Within DFT-r2SCAN, orthorhombic RhPtPd2Ga2 [Pmc21] is found to have a cell volume per atom of 14.5 Å3/atom.
Within DFT-r2SCAN, monoclinic Sc6As3Sb2Bi [C2/m] is found to have a cell volume per atom of 23.2 Å3/atom.
hexagonal Sc2AsTe [P63/mmc] was studied in PET-MAD-S 1.6 (machine-learned potential), where its cell volume per atom equals 22.9 Å3/atom.
monoclinic TiO was studied in DFT-r2SCAN, where its cell volume per atom equals 10.8 Å3/atom. As measured, it has a volume of 10.80 Å³/atom (diffraction).
Within DFT-PBEsol, rhombohedral Na2ScO6I [R-3] is found to have a cell volume per atom of 11.7 Å3/atom.
monoclinic InGa5TeS5 [Cm] was studied in rev-vdW-DF2, where its cell volume per atom equals 24.3 Å3/atom.
tetragonal Sr4Bi2S [I4/mmm] was studied in DFT-r2SCAN, where its cell volume per atom equals 38.0 Å3/atom.
Within DFT-r2SCAN, tetragonal Sr2Mn3As2O2 [I4/mmm] (remark: doubtful) is found to have a cell volume per atom of 18.0 Å3/atom.
Within DFT-HSE06, tetragonal Mg2ZnN2 [I4/mmm] is found to have a cell volume per atom of 11.9 Å3/atom.
Within DFT-PBEsol, orthorhombic Ba2MnSi3 [Fmmm] is found to have a cell volume per atom of 25.0 Å3/atom.
monoclinic Ta2Mo [C2/m] was studied in DFT-PBEsol, where its cell volume per atom equals 16.8 Å3/atom.
rhombohedral CoPdSi4 [R-3m] was studied in MACE-MPA-0 (machine-learned potential), where its cell volume per atom equals 14.5 Å3/atom.
Within DFT-PBEsol, monoclinic La3Rh2In3 [C2/m] is found to have a cell volume per atom of 25.1 Å3/atom.
Within DFT-PBEsol, Zr5Se2S2 [C2/m] is found to have a cell volume per atom of 20.6 Å3/atom.
MgBeGe2P3Sb [P1] was studied in SevenNet-l3i5 (machine-learned potential), where its cell volume per atom equals 21.9 Å3/atom.
Within DFT (LDA), tetragonal YFe2GeP [I4mm] is found to have a cell volume per atom of 14.0 Å3/atom.
Within PET-OMat-S (machine-learned potential), monoclinic ordered SnCd0.5Hg0.5S2 [P2/m] is found to have a cell volume per atom of 28.3 Å3/atom.
tetragonal Ta2Ir5RuSi4 [I4/mmm] was studied in DFT-PBEsol, where its cell volume per atom equals 13.7 Å3/atom.
Within DFT-r2SCAN, orthorhombic GeBi3O7 [C2221] is found to have a cell volume per atom of 13.7 Å3/atom.
monoclinic Be2ZnCd2SSe4 [Cm] was studied in DFT-PBEsol, where its cell volume per atom equals 21.4 Å3/atom.
orthorhombic Zn3S2Te [Imm2] was studied in SevenNet-0 (machine-learned potential), where its cell volume per atom equals 23.1 Å3/atom.
hcp Au [P63/mmc] was studied in SevenNet-0 (machine-learned potential), where its cell volume per atom equals 18.2 Å3/atom. Measurements on Au (P63/mmc) find a volume of 17.77 Å³/atom (diffraction).
orthorhombic ordered In0.2Ga0.6Al0.2P0.6As0.4 [C222] was studied in DFT-r2SCAN, where its cell volume per atom equals 22.3 Å3/atom.
Within DFT-HSE06, monoclinic FePSe [P21/c] is found to have a cell volume per atom of 14.1 Å3/atom.
Within MACE-MPA-0 (machine-learned potential), orthorhombic Hf5ZrVSb2 [Amm2] is found to have a cell volume per atom of 21.3 Å3/atom.
Within MS0, Na3Ba3AsSb2 [P-62m] is found to have a cell volume per atom of 33.9 Å3/atom.
trigonal Li2CeN2 [P-3m1] was studied in DFT-PBEsol, where its cell volume per atom equals 11.8 Å3/atom.
Within MS1, cubic FrKScAgCl6 [F-43m] is found to have a cell volume per atom of 29.2 Å3/atom.
Within MACE-MPA-0 (machine-learned potential), monoclinic ordered Mg0.25Zn0.75O [C2/m] is found to have a cell volume per atom of 12.9 Å3/atom.
Within DFT-PBEsol, orthorhombic Sc2HfO5 [Cmcm] is found to have a cell volume per atom of 13.2 Å3/atom.
Within DFT-PBEsol, monoclinic ordered TiSbTe0.75Se0.25 [C2] is found to have a cell volume per atom of 21.9 Å3/atom.
Within r²SCAN+rVV10, Ca2Fe2P2CN [Imma] is found to have a cell volume per atom of 13.9 Å3/atom.